Ni5Pt3Si4 (I-42m) by PET-OMat-S (machine-learned potential) → volume per atom 13.7 A^3/atom
rhombohedral Ag3Mg4 (R-3), neutral vacancy on the silver sublattice, 28-atom cell, Ag-rich by DFT (PBEsol) → E_form 0.83 eV
tetragonal Rb3FrTe2 (P-4m2), neutral vacancy on the rubidium sublattice (site 3 of 3), 24-atom cell by r2SCAN meta-GGA → total spin magnetic moment of the cell 1 Bohr magnetons, max. atomic spin moment m_s 0.178 Bohr magnetons
In2GaAl3Sb6 (Pmm2), neutral In vacancy, 48-atom cell by DFT (PBEsol) (remark: doubtful) → total spin magnetic moment of the cell 0.343 Bohr magnetons, max. atomic spin moment m_s 0.050 Bohr magnetons
orthorhombic BiRh6Mg5 (Cmmm), (010) face, 6.6 Å film by HISS (remark: doubtful: it includes the strain energy of another functional's geometry) → surface energy γ 1.81 J/m^2
rhombohedral CoI3 (R-3), two-dimensional crystal, 1 layer by HSE06 hybrid DFT → calculated bandgap 1.88 eV
trigonal ordered HfSe1.4Te0.6 (P3m1), vanadium at the hafnium position (site 5 of 5), 1 in 15 by r2SCAN+D3(BJ) → average DOS within approximately ±0.4 eV of the Fermi level 0.199 states/eV per atom, DOS spin polarization near E_F 28.37 %, total spin magnetic moment of the cell 1.75 Bohr magnetons, max. atomic spin moment m_s 1.956 Bohr magnetons
monoclinic Al2Zn3Ag2 (C2/m), gallium at the aluminum position, 1 in 8 by r2SCAN meta-GGA → average DOS within approximately ±0.4 eV of the Fermi level 0.295 states/eV per atom
orthorhombic BiAs3Se3O4 (Amm2) by SevenNet-l3i5 (machine-learned potential) → Γ-point frequency of the computational cell's topmost phonon branch 458.1 cm^-1
tetragonal AlFeGe (I4mm), arsenic at the germanium position, 1 in 9 by r2SCAN meta-GGA → ΔE_sub 0.21 eV
monoclinic In7TiAs5Sb3 (Cm), close pair by HISS → calculated maximum bandgap in the neighbourhood of the Fermi energy 0.512 eV, calculated occupied-unoccupied gap 0.512 eV, total spin magnetic moment of the cell 2 Bohr magnetons, max. atomic spin moment m_s 0.959 Bohr magnetons
orthorhombic CrSeBr (chromium selenide bromide) (Pmmn) by rVV10+SOC (remark: doubtful: the gap is so narrow that the bands may be crossed or inverted) → calculated bandgap 0.10 eV
tetragonal NbNaK2Se4 (I-42m) by PET-MAD-S 1.6 (machine-learned potential) → lowest zone-center optical phonon frequency (negative if imaginary) 58.90 cm^-1
tetragonal ordered W0.5Mo0.5Pd2 (P4/mmm), (110) face, 7.7 Å film by r2SCAN+SOC → average DOS within approximately ±0.2 eV of the Fermi level 0.783 states/eV per atom
tetragonal NiRh4 (I4/mmm) by r2SCAN+rVV10 → volume per atom 13.0 A^3/atom
triclinic Hf3Lu4O12 (P-1), (100) face, 12.0 Å film by HSE06 hybrid DFT → surface energy γ 1.43 J/m^2
Sc2S3 (Fddd) by r2SCAN+SOC → calculated maximum bandgap in the neighbourhood of the Fermi energy 1.347 eV, calculated occupied-unoccupied gap 1.347 eV [expt.: band gap = 2.8 eV]
orthorhombic BaZnOS (barium zinc oxysulfide) (Pca21) by rev-vdW-DF2 → calculated maximum bandgap in the neighbourhood of the Fermi energy 1.690 eV, calculated occupied-unoccupied gap 1.690 eV [expt.: BaZnOS (Cmcm): optical gap = 3.9 eV (give or take 0.3, at an unstated temperature, by diffuse-reflectance spectroscopy)]
cubic AlNiP (F-43m), (110) face, 11.5 Å film by DFT-LDA → calculated bandgap 0.00 eV
tetragonal ordered W0.75Mo0.25Si2 (P4/mmm), iron at the molybdenum position, 1 in 4 by r2SCAN+rVV10 → average DOS within approximately ±0.4 eV of the Fermi level 0.107 states/eV per atom, DOS spin polarization near E_F 16.47 %, total spin magnetic moment of the cell 1.812 Bohr magnetons, max. atomic spin moment m_s 1.843 Bohr magnetons
La4H3FCl8 (Imm2) by PBEsol+D3(BJ) (remark: doubtful: it includes the strain energy of another functional's geometry) → enthalpy of formation -2.34 eV atom⁻¹
cubic Pt2ScY (Fm-3m), hafnium at the scandium position, 1 in 8 by r2SCAN meta-GGA → average DOS within approximately ±0.4 eV of the Fermi level 0.563 states/eV per atom
SrMgBiI (R-3m), sheet, 2 layers by r2SCAN+D3(BJ) → ionisation energy 5.17 eV
tetragonal PtK2H4 (P42/mnm), (100) face, 11.1 Å film by DFT-LDA → EA 2.06 eV
tetragonal AuPd2Y2 (P4/mbm) by r2SCAN meta-GGA → enthalpy of formation -0.94 eV atom⁻¹
tetragonal RuBaPF (P4/nmm) by optB88-vdW → calculated bandgap 0.00 eV
Ba2LaTi3O9 (P2/m) by HSE06 hybrid DFT → average DOS within approximately ±0.4 eV of the Fermi level 0.197 states/eV per atom
monoclinic AuAgTe (C2/m), sulfur at the tellurium position, 25% S by HSE06 hybrid DFT (remark: doubtful: it relaxed to a cell whose proportions differ from the given one's by over 8%) → average DOS within approximately ±0.4 eV of the Fermi level 0.043 states/eV per atom
tetragonal Zn4MoTi5 (P4/mmm), (110) face, 8.9 Å film by HISS → calculated bandgap 0.00 eV
CoPtNi2 (P4/mmm), neutral Ni-on-Pt antisite, 32-atom cell by r2SCAN+rVV10 → average DOS within approximately ±0.4 eV of the Fermi level 0.901 states/eV per atom, DOS spin polarization near E_F -70.46 %, total spin magnetic moment of the cell 32.87 Bohr magnetons, max. atomic spin moment m_s 2.111 Bohr magnetons
CuPd3, film with its surfaces parallel to the (0001) planes, about 9 Å thick, with Zn for the outermost Cu by DFT (PBEsol) → E_vac − E_F 5.10 eV
tetragonal La3Si2C2 (I4/mmm), (100) face, 9.5 Å film by r2SCAN meta-GGA → average DOS within approximately ±0.2 eV of the Fermi level 0.728 states/eV per atom